Benchmark for alpha-KO2

### Density
| source | value | notes |
|---|---|---|
| PBE | 2.22 g/cm³ | calculated |
| measured | 2.14 g/cm³ | - |

### Volume
| source | value | notes |
|---|---|---|
| PBE | 17.73 Å³/atom | calculated |
| measured | 18.16 Å³/atom | diffraction |

### Formation energy
| source | value | notes |
|---|---|---|
| PBE | -0.864 eV/atom | calculated |
| measured | -284.9 kJ/mol, or -0.9843 eV/atom | formation enthalpy, 298.15 K |
| measured | -284.93 kJ/mol, or -0.98437 eV/atom | formation enthalpy, 298 K |
| measured | -283 kJ/mol, or -0.978 eV/atom | formation enthalpy, 298 K |